Crystal	Symmetry	System	Functional	Remark	Result	observed
CuBr2	#14	-	DFT-LDA	-	D(E) averaged from about 0.2 eV below to about 0.2 eV above E_F 0.658 states/eV per atom	-
Bi2Fe6Nd3Sb3	#59	-	GGA-PBE	-	formation energy -0.22 eV atom⁻¹	-
NiRu2Rh	#156	-	PET-OMat-S (machine-learned potential)	-	lowest optical-branch frequency at the BZ center (negative for an imaginary mode) 114.3 cm^-1	-
ZnLaPO	#129	-	GGA-PBE	-	lowest optical-branch frequency at the BZ center (negative for an imaginary mode) 59.38 cm^-1	-
Zn2HgCdTe4	#8	+3% uniaxial strain along [010]	GGA-PBE	-	theoretical bandgap energy 0.26 eV	-
CsAgF2	P4/mmm	-	PET-MAD-S 1.6 (machine-learned potential)	-	formation energy -1.79 eV atom⁻¹	-
In3GaSe4	P3m1	+0.5% uniaxial strain along [0001]	PBE+D3(BJ)	-	CBM effective mass 0.08 m_0	-
InSc2YN4	#160	-	PET-OMAD-S (machine-learned potential)	-	second-order elastic constant C44 97.64 GPa; VRH Poisson's ratio 0.246; isotropic aggregate V_P 7.508 km s⁻¹; shear sound speed (polycrystalline) 4.357 km s⁻¹; Debye temperature (elastic) 624.3 K	-
Nb6W	#69	-2.4% uniaxial strain along [100]	GGA-PBEsol	-	distance from W to its farthest first-shell neighbor 2.793 Å; mean ε_trans 0.902 %	-
CdZnSeTe	R3m	+1.5% uniaxial strain along [1-100]	GGA-PBEsol	without LO-TO splitting	highest Γ-point phonon frequency 206 cm^-1	-
B2 CoTi	-	-	PW91	-	volume per atom 13.2 Å3/atom	-
SnZr3S8	-	sheet	HSE	-	theoretical bandgap energy 0.89 eV	-
Hf2TiCN2	P3m1	-	GGA-PBE	-	ρ × λ parallel to the c axis 13.27 10⁻¹⁶ Ω m²	-
Mn2MgSe3	#63	-	GGA-PBE	-	CBM effective mass 0.76 m_0	-
isoferroplatinum (FePt3)	-	-	rev-vdW-DF2	-	volume per atom 14.7 Å3/atom	volume = 14.42 Å³/atom (diffraction)
Y2S2Te	#109	-	SevenNet-l3i5 (machine-learned potential)	-	volume per atom 36.8 Å3/atom	-
Zn3MgS4	#156	-	r2SCAN+D3(BJ)	-	volume per atom 20.0 Å3/atom	-
α2-AlTi3	-	+3.6% shear strain between [0001] and [1-100]	GGA-PBEsol	-	theoretical bandgap energy 0.00 eV	unstrained AlTi3 (P63/mmc): band gap = 0 eV (metallic, no gap)
Mg2CdZnO4	Pm	-	HSE06@PBE	-	theoretical bandgap energy 2.77 eV	-
Ga2AsP	P3m1	-	GGA-PBEsol	-	direction-averaged hole mass m_h (harmonic mean) 0.154 m_0	-
Mo2SSe2Te	#156	-	DFT-LDA	-	direction-averaged hole mass m_h (harmonic mean) 1.006 m_0	-
SnHfS2Se2	-	sheet, +1.5% uniaxial strain in its plane, at right angles to a shortest lattice vector	MACE-MPA-0 (machine-learned potential)	-	strain energy 1.441 meV atom⁻¹; σ_2D (uniaxial, tensile positive) 0.735 N/m	-
ZnSe	-	+1% biaxial strain in the (001) plane	GGA-PBEsol	-	volume per atom 22.6 Å3/atom	unstrained ZnSe (F-43m): volume = 22.76 Å³/atom (diffraction)
MoWN2	#156	-3% biaxial strain in the (10-10) plane	GGA-PBE	doubtful: the k-mesh, or the interpolation on it, may be too coarse	mean carrier speed at the Fermi energy 3.320 10⁵ m/s	-
Al2Ga4P5As	#8	-2% biaxial strain in the (001) plane	RPBE	-	CBM effective mass 0.15 m_0	-
PtPd4	R-3m	+1% uniaxial strain along [0001]	AM05	-	D(E) averaged from about 0.2 eV below to about 0.2 eV above E_F 2.000 states/eV per atom	-
AlMnY	#129	-	PET-OMat-S (machine-learned potential)	-	formation energy -0.21 eV atom⁻¹	-
vacancy-ordered double perovskite Cs2PdCl6	Fm-3m	-	DFT-LDA	doubtful	direction-averaged hole mass m_h (harmonic mean) 2.352 m_0	-
Na5RbS6	#38	-1.5% biaxial strain in the (010) plane	PET-OMat-S+D3(BJ) (machine-learned potential)	-	volume per atom 23.2 Å3/atom	-
BaSnO3	R32	-	GGA-PBE	-	D_calc 6.113 g/cc; average nearest-neighbour interatomic distance 2.216 Å; a 6.224 Å; c 14.77 Å; mean Ba-site bond distance (CN = 6) 2.735 Å	BaSnO3 (cubic perovskite, Pm-3m): density = 7.23 g/cm³ (calculated from measured lattice constant)
β-NaFeO2-type MgSiN2	-	-	mBJ	-	direction-averaged hole mass m_h (harmonic mean) 1.696 m_0	-
C15 HfV2	Fd-3m	+2% biaxial strain in the (001) plane, other dimensions held	DFT-LDA	-	D(E) averaged from about 0.2 eV below to about 0.2 eV above E_F 2.256 states/eV per atom	-